herderite (CaBe(PO4)F): calculated and measured properties

### Volume
| source | value | notes |
|---|---|---|
| r2SCAN | 11.05 Å³/atom | calculated |
| measured | 11.29 Å³/atom | diffraction |

### Density
| source | value | notes |
|---|---|---|
| r2SCAN | 3.06 g/cm³ | calculated |
| measured | 2.94 g/cm³ | herderite, X-ray |